Q: What does MACE-MPA-0+D3(BJ) (machine-learned potential) give for C3H5AuClN in P21/m?
A: The bulk modulus is 10 GPa.

Task: estimate the AM05 result for Pb5SnS5Se in Pm (+2% uniaxial strain along [100]).
Answer: computed smallest direct gap 0.470 eV

Task: estimate the LDA result for SnClI in Pnma.
Answer: shear modulus (Hill average) 13.20 GPa, Young's modulus (Hill average) 32.93 GPa and Poisson's ratio (Hill average) 0.247

Task: estimate the rev-vdW-DF2 result for PbSrPBr in R3m.
Answer: hole mass (harmonic mean over directions) 0.733 m_e and median energy of the optical transitions 4.006 eV

Task: estimate the rVV10 result for C2Cl4N3P in Cmcm (at a pressure of 2 GPa).
Answer: lowest optical phonon at the zone centre (negative if imaginary) 43.27 cm⁻¹

Task: estimate the PET-OMat-S (machine-learned potential) result for Pd8SbP2 in C2/m.
Answer: energy of formation -0.48 eV per atom

Q: What does r²SCAN+D3(BJ) give for As2Se3 in Pnma?
A: The volume is 24.7 Å³ per atom.
Measurements on As2Se3 (P21/c) find a volume of 25.93 Å³/atom (diffraction).

Task: estimate the GGA-PBEsol result for Cr2Ir in Cmcm (+3% (001) biaxial strain).
Answer: computed band gap 0.00 eV

Q: What does GGA-PBEsol give for Ba2Pd2Al in Fdd2?
A: The energy of formation is -0.57 eV per atom.

Q: What does GGA-PBEsol give for NaGaAsH in P63mc (in the unit cell of NaGaPH)?
A: The computed smallest direct gap is 1.712 eV.

Q: What does DD-RSH-CAM give for C7H3ClN2O2 in P-1 (+1.6% uniaxial strain along [010], other dimensions held)?
A: The computed smallest direct gap is 5.896 eV.

Q: What does TM give for BaAg2As2 in I4/mmm?
A: The density of states within about 0.2 eV of the Fermi level is 0.394 states/eV per atom.